Simulation summary

| formula | symmetry | case | functional | remark | result | lab value |
|---|---|---|---|---|---|---|
| tetragonal Lu2NbO8Ta | #119 | - | PBEsol | - | hole eff. mass (directional harmonic avg.) 1.492 m₀; energy of mixing ΔE_mix (reference states: LuNbO4 and LuTaO4, both in space group I41/amd) 0.092 meV per atom | - |
| orthorhombic AsNbPTa (100) surface | #44 | 10.1 Å film | RPBE | doubtful: it includes the strain energy of another functional's geometry | surface formation energy 2.21 J/m2 | - |
| MoCrSi2 | P21 | (001) surface, 4.7 Å film | PBEsol | - | workfunction 4.19 eV | - |
| rutile stannic oxide (100) surface | - | 7.2 Å film | PBE | - | ionization potential (IP) 7.98 eV | SnO2 (P42/mnm): ionisation energy 7.9 eV |
| TiAs | P63/mmc | neutral As vacancy (site 2 of 2), 32-atom cell, Ti-rich | revTPSS | doubtful: it includes the strain energy of another functional's geometry | ΔEf 1.82 eV | - |
| rhombohedral SSeW | #160 | nanosheet, 2 layers | PBE+D3(BJ) | doubtful | ionization potential (IP) 4.35 eV | - |
| trigonal CoNiPt | #156 | - | EAM (force field) | - | polycrystalline shear modulus in the Voigt-Reuss-Hill approximation 57.76 GPa; Young's modulus (Voigt–Reuss–Hill average) 157.1 GPa; second-order elastic constant C11 288.1 GPa; second-order elastic constant C12 155.9 GPa; second-order elastic constant C13 129.3 GPa; second-order elastic constant C33 280.5 GPa | - |
| monoclinic C3Nb2Ta3Ti | #8 | neutral carbon-site vacancy (next to 1 Nb and 5 Ta), 27-atom cell, from the pure elements | PET-MAD-S 1.6 (machine-learned potential) | - | ΔEf 2.71 eV | - |
| AlN | Fm-3m | - | LDA | doubtful: it includes the strain energy of another functional's geometry | heat of formation -1.86 eV atom⁻¹ | AlN (hexagonal, P63mc): formation enthalpy -1.648 eV/atom (298 K) |
| rhombohedral CdSnTe2 | #166 | - | MACE-MPA-0 (machine-learned potential) | - | mean atomic volume 30.7 A^3/atom | - |
| orthorhombic Cu2NiSn | #40 | - | PBE | - | heat of formation -0.05 eV atom⁻¹ | Cu2NiSn (alloy, Fm-3m): formation enthalpy -0.1461 eV/atom (298 K, tin solution drop calorimetry) |
| zinc-blende CdTe | F-43m | (110) surface, 11.3 Å film | PBE | - | electron affinity χ 4.03 eV | CdTe (zinc blende, F-43m): electron affinity 4.3 eV |